Simulation summary

Crystal  Symmetry  Case  Method  Remark  Result  measured
YScN₂  C2, no. 5  S_{N} (site 1 of 3), 1 of 24 replaced  HSE06  -  calculated widest gap near the Fermi level 1.012 eV; calculated gap between filled and empty levels 0.000 eV  -
CaLa₂ZrO₆  R3, no. 146  -  PBE0-1/3  -  calculated widest gap near the Fermi level 7.512 eV; calculated gap between filled and empty levels 7.512 eV  -
Zr₃Ge₃N₈  Imm2, no. 44  Vac_{N}⁰ (next to 3 Ge and 1 Zr), 28-site supercell  HSE06  -  calculated widest gap near the Fermi level 0.236 eV; calculated gap between filled and empty levels 0.000 eV  -
SiGe₃N₄O₂  P1, no. 1  Vac_{N}⁰ (site 4 of 4), 30-site supercell  HSE06  -  calculated widest gap near the Fermi level 1.794 eV; calculated gap between filled and empty levels 1.445 eV; net spin moment of the cell 1 μB; largest spin moment on one atom 0.255 μB  -
rock-salt MgSe  Fm-3m  P substituting for Mg, 1 in 16  HSE06  doubtful  calculated widest gap near the Fermi level 1.282 eV  undoped MgSe (zincblende, F-43m): band gap 4.0 eV
K₂MoO₂S₂  C2/c, no. 15  -  r2SCAN+D3(BJ)  -  calculated widest gap near the Fermi level 2.228 eV; calculated gap between filled and empty levels 2.228 eV  -
CaLa₂RuO₆  P2₁/c, no. 14  Laᵢ⁰, 40-site supercell  r2SCAN+D3(BJ)  -  calculated widest gap near the Fermi level 0.946 eV; calculated gap between filled and empty levels 0.394 eV  -
Be3Zn3SeTe5  P3m1  -  HSE06  -  calculated widest gap near the Fermi level 1.936 eV; calculated gap between filled and empty levels 1.936 eV  -
InGa₄NAs₄  Cm, no. 8  Ga_{As}⁰ (site 2 of 4), 30-site supercell  HSE06  -  calculated widest gap near the Fermi level 0.431 eV; calculated gap between filled and empty levels 0.431 eV  -
CaF2  Pnma  -  ωB97X  -  calculated widest gap near the Fermi level 14.94 eV; calculated gap between filled and empty levels 14.94 eV  CaF2 (Fm-3m): band gap 12.0 eV
Al₄P₂AsSb  Amm2, no. 38  Al_{Sb}⁰, 32-site supercell  HSE06  -  calculated widest gap near the Fermi level 0.324 eV; calculated gap between filled and empty levels 0.324 eV; net spin moment of the cell 0.000 μB; largest spin moment on one atom 0.000 μB  -
InAl₂P₃  Cc, no. 9  As_{P} (site 3 of 3), 1 of 24 replaced  AM05  -  calculated widest gap near the Fermi level 1.591 eV; calculated gap between filled and empty levels 1.591 eV  -
Si2CN4  Pc  -  mBJ  -  calculated widest gap near the Fermi level 5.891 eV; calculated gap between filled and empty levels 5.891 eV  -
rhombohedral Al₄C₃  R3̄m, no. 166  Re_{Al} (4-fold site), 1 of 28 replaced  HSE03  -  calculated widest gap near the Fermi level 1.004 eV; calculated gap between filled and empty levels 0.984 eV  undoped Al4C3 (R-3m): band gap 2.0 eV (approximate value)
In₅P₂As₃  F222, no. 22  Se_{As} (site 2 of 2), 1 of 9 replaced  HSE06  -  calculated widest gap near the Fermi level 0.609 eV; calculated gap between filled and empty levels 0.000 eV  In5P2As3 (alloy, F-43m): band gap 0.79 eV (film, 77 K, photoluminescence)
Ta2Mo3S10  -  sheet  HSE06  -  calculated widest gap near the Fermi level 1.211 eV; calculated gap between filled and empty levels 0.000 eV  -
La4Ti3O12  R-3  Mo substituting for Ti (site 2 of 2), 1 in 6  HSE06  -  calculated widest gap near the Fermi level 2.378 eV; calculated gap between filled and empty levels 1.086 eV; net spin moment of the cell 2 μB  undoped La4Ti3O12 (R-3): band gap 3.9 eV (powder, diffuse reflectance)
WMo₃S₂Se₆  Pmm2, no. 25  -  LDA  -  calculated widest gap near the Fermi level 0.762 eV; calculated gap between filled and empty levels 0.762 eV  -
3C-SiC  F-43m  V substituting for Si, 1 in 27  PBEsol  doubtful: the moment doesn't fit the electron count, so bands are partly filled on this k-mesh  calculated widest gap near the Fermi level 1.269 eV; calculated gap between filled and empty levels 0.000 eV  undoped SiC (3C, F-43m): band gap 2.3 eV (indirect)
KLa₂TaO₆  C2/m, no. 12  -  HSE06  -  calculated widest gap near the Fermi level 5.335 eV; calculated gap between filled and empty levels 5.335 eV  -
YSc₄In₂N₇  C2/m, no. 12  Lu_{Sc} (site 1 of 2), doped with 12.5% lutetium  HSE06  -  calculated widest gap near the Fermi level 1.936 eV; calculated gap between filled and empty levels 1.936 eV  -
Y₃Sc₂In₂N₇  R3m, no. 160  Hᵢ⁰, 42-site supercell  HSE06  -  calculated widest gap near the Fermi level 1.694 eV; calculated gap between filled and empty levels 0.000 eV  -
MgCoF5  C2/c  -  HSE06  not the ground state  calculated widest gap near the Fermi level 3.805 eV; calculated gap between filled and empty levels 3.805 eV; largest spin moment on one atom 3.324 μB  -
Hf₂Sn₃S₄Se₆  P3m1, no. 156  -  HSE06+D3(BJ)  -  calculated widest gap near the Fermi level 1.123 eV; calculated gap between filled and empty levels 1.123 eV  -
beta-MgMoO₄  -  Ru_{Mg} (site 1 of 2), 1 of 4 replaced  r2SCAN0  doubtful  calculated widest gap near the Fermi level 3.544 eV  undoped MgMoO4 (C2/m): band gap 4.97 eV (single crystal, optical absorption edge)
MgAuF₅  P1̄, no. 2  Vac_{F}⁰ (site 2 of 3), 28-site supercell  HSE06  doubtful  calculated widest gap near the Fermi level 2.855 eV  -
Fe3B7O13Cl  R3c  neutral B vacancy (site 3 of 3), 48-atom cell  HSE06  doubtful  calculated widest gap near the Fermi level 1.579 eV  -
Mg₂ZrO₄  I4₁/amd, no. 141  F_{O}, 1 of 16 replaced  r2SCAN  -  calculated widest gap near the Fermi level 3.445 eV; calculated gap between filled and empty levels 1.132 eV  -
Cd3HgSe2Te2  Amm2  -  HSE06  -  calculated widest gap near the Fermi level 0.842 eV; calculated gap between filled and empty levels 0.842 eV  -
Pb₄S₃Se  P1̄, no. 2  -  HSE12s  -  calculated widest gap near the Fermi level 0.725 eV; calculated gap between filled and empty levels 0.725 eV  -
Sc₄In₃AlN₈  R3m, no. 160  Hf_{Sc} (site 1 of 4), doped with 25% hafnium  HSE06  doubtful: the k-mesh, or the interpolation on it, may be too coarse  calculated widest gap near the Fermi level 1.142 eV  -
HfZr₃O₈  C222, no. 21  Sc_{Zr} (site 1 of 2), 1 of 12 replaced  HSE06  -  calculated widest gap near the Fermi level 4.034 eV; calculated gap between filled and empty levels 1.510 eV; net spin moment of the cell 1 μB; largest spin moment on one atom 0.451 μB  -